First-principles data

GGA-PBEsol run on FeSi-type RuSi (space group P213) (remark: doubtful: the gap is so narrow that the bands may be inverted) finished: mean electron effective mass = 0.93 m_e
optB88-vdW run on ZnSnS2 (space group P4mm) finished: volume = 24 Å³/atom
GGA-PBEsol run on Pb3Hf2SnO9 (space group P4mm) finished: density = 9.870 g/cm³, mean distance to the nearest neighbour = 2.137 Å, lattice constant a = 4.103 Å, lattice constant c = 12.40 Å, mean distance from the Hf site to its first shell of neighbours = 2.059 Å
GGA-PBE run on In2S3 (space group R-3c) finished: mean electron effective mass = 0.08 m_e
r²SCAN run on Zn4Si3GeN8 (space group P1) (remark: doubtful) finished: hole mass (harmonic mean over directions) = 1.714 m_e
SCAN run on Hf4MoN5 (space group R-3m) (remark: doubtful: it includes the strain energy of another functional's geometry) finished: formation energy = -1.6 eV/atom
GGA-PBEsol run on YBaCuMnO5 (space group P4mm) finished: density = 6.325 g/cm³, mean distance to the nearest neighbour = 2.054 Å, lattice constant a = 3.857 Å, lattice constant c = 7.496 Å, mean distance from the Mn site to its 5 nearest neighbours = 1.934 Å
PBE+U run on NiPtF6 (space group R-3) finished: largest spin moment on one atom = 1.850 μB
GFN1-xTB (tight binding) run on WSe2, sheet, +0.5% biaxial strain in its plane finished: theoretical smallest direct gap = 1.963 eV
r²SCAN run on In2Al2As3Sb (space group Pm) finished: formation energy = -0.4 eV/atom
GGA-PBE run on Zn3S2Se (space group P3m1), at 3 GPa finished: theoretical band gap = 1.8 eV
rev-vdW-DF2 run on 1T-FeCl2 (space group P-3m1), -1% biaxial strain in the (0001) plane finished: lattice constant a = 3.438 Å, lattice constant c = 5.860 Å, density = 3.509 g/cm³, mean distance to the nearest neighbour = 2.442 Å, shortest distance from Cl to its first shell of neighbours = 2.442 Å, longest distance from Cl to its first shell of neighbours = 2.442 Å; vs experimental value: unstrained FeCl2 (CdCl2 type, R-3m): density 3.16 g/cm³ (artificial material)
PBE+U run on Sr2MnVO5 (space group Ima2) finished: net magnetic moment = 0.7 μB/atom
LDA run on CsPbBr2I (space group P4/mmm), +0.8% biaxial strain in the (100) plane finished: theoretical smallest direct gap = 1.250 eV
PET-MAD-S 1.6 (machine-learned potential) run on GeSc2Se2Te2 (space group I-4m2) finished: formation energy = -1.1 eV/atom
GGA-PBE run on tetragonal BaTiO3 (space group P4mm), +1% biaxial strain in the (110) plane (remark: without LO-TO splitting) finished: highest zone-center phonon frequency = 587 cm-1; vs experimental value: unstrained BaTiO3 (P4mm): highest zone-centre phonon 515 cm⁻¹ (single crystal, Raman)